rhombohedral ordered Cd₀.₅Mg₀.₅S₀.₇₅Te₀.₂₅ in R3m by B3PW91 => computed smallest direct gap 1.518 eV
tetragonal MgCaTe₂ in P4/mmm by GLLB-SC => computed smallest direct gap 2.099 eV
trigonal Ca₃Mg₂Cu₂As₄ in P3̄m1, on the lattice of Sr3Mg2Cu2As4 by WC (remark: doubtful: the gap is so narrow that the bands may be crossed or inverted) => computed smallest direct gap 0.068 eV
PbCO2Cl in C2/m, +2% biaxial strain in the (010) plane by SCAN => computed smallest direct gap 3.494 eV
trigonal LiIrTe₂ in P3̄m1, +2.25% shear strain between [11-20] and [1-100] by r²SCAN => computed smallest direct gap 0.660 eV
monoclinic K₂LaYO₄ in P2/m, +1.12% shear strain between [010] and [001] by HSE => computed smallest direct gap 5.081 eV
rhombohedral CaLaNS in R3m by r²SCANh => computed smallest direct gap 2.947 eV
rhombohedral Pb₄SnTe₅ in R3̄m by HSE => computed smallest direct gap 0.959 eV; vs experiment: Pb0.8Sn0.2Te (alloy, Fm-3m): band gap 0.21 eV (300 K, p-type, near-surface region, from extrapolation of capacitance curve, electrolyte capacitance-voltage)
ScCuS2 in R-3m by optB86b-vdW => computed smallest direct gap 1.843 eV; vs experiment: ScCuS2 (P3m1): smallest direct gap 2.3 eV (optical absorption)
tetragonal KLi₂AsS₄ in I4̄2m by r²SCAN => computed smallest direct gap 2.187 eV
tetragonal ordered Mg₀.₂₅Zn₀.₇₅Te in P4̄m2 by MS-B86bl => computed smallest direct gap 1.583 eV; vs experiment: Mg0.25Zn0.75Te (alloy, F-43m): band gap 2.4 eV (UV-vis-NIR transmittance)
tetradymite Bi₂Te₂S, +1.2% shear strain between [11-20] and [0001] by B3LYP => computed smallest direct gap 1.152 eV; vs experiment: unstrained Bi2Te2S (R-3m): band gap 0.22 eV (polycrystal, from the Seebeck coefficient against temperature)
AgHI2 in I4/mcm by HSE => computed smallest direct gap 2.116 eV
monoclinic Sr₂ThLi₂Se₅ in C2/m, on the lattice of Sr2ThLi2S5 by GGA-PBEsol => computed smallest direct gap 1.135 eV
hexagonal SrCdOSe in P6₃mc by DD-RSH-CAM => computed smallest direct gap 3.205 eV
orthorhombic mercury difluoride in Pnma by HSE => computed smallest direct gap 2.755 eV
monoclinic Ga₄NP₂As in Cm, +2.4% biaxial strain in the (001) plane, other dimensions held by HSE => computed smallest direct gap 0.370 eV
rhombohedral ordered Ca₂NCl₀.₅I₀.₅ in R3̄m, +1.2% biaxial strain in the (11-20) plane by DD-RSH-CAM+SOC => computed smallest direct gap 3.644 eV
monoclinic Ba₂Bi₂O₂Se₃ in C2/m by HSE => computed smallest direct gap 1.942 eV
rhombohedral ordered Cd₀.₂Zn₀.₈Se₀.₄Te₀.₆ in R3m by r²SCAN => computed smallest direct gap 0.683 eV
tetragonal Ag₂ZnGeTe₄ in I4̄, +3.6% shear strain between [100] and [001] by HSE => computed smallest direct gap 0.824 eV
tetragonal yttrium vanadate in I4₁/amd, -3% biaxial strain in the (001) plane by HSE => computed smallest direct gap 4.469 eV; vs experiment: unstrained YVO4 (zircon, I41/amd): band gap 3.8 eV (single crystal, optical absorption and reflectance)
monoclinic ordered Mg₀.₅Cd₀.₂₅Zn₀.₂₅Se in Cm by GLLB-SC => computed smallest direct gap 2.979 eV
ilmenite CdSnO3 in R-3 by DD-r²SCANH => computed smallest direct gap 3.830 eV; vs experiment: band gap 3.07 eV (ilmenite)
trigonal SrSbBiO₆ in P312, -3% uniaxial strain along [11-20] by HSE => computed smallest direct gap 3.541 eV
orthorhombic Mg₂WO₅ in Cmcm by r²SCAN0 => computed smallest direct gap 5.291 eV
Sr5CdO6 in C2/m by PBEsol0 => computed smallest direct gap 4.787 eV
tetragonal BeCd₃S₄ in I4̄2m by DFT-LDA => computed smallest direct gap 1.432 eV
monoclinic Li₂LuBiTe₄ in P2/m by HISS+SOC => computed smallest direct gap 1.462 eV, hole mass (harmonic mean over directions) 0.257 m_e
rhombohedral Pb₂Bi₂STe₄ in R3m by HSE => computed smallest direct gap 0.556 eV
AcInSe2 in P21/m by HSE => computed smallest direct gap 2.133 eV
orthorhombic ordered CdS₀.₂Te₀.₈ in Imm2 by DSH => computed smallest direct gap 1.623 eV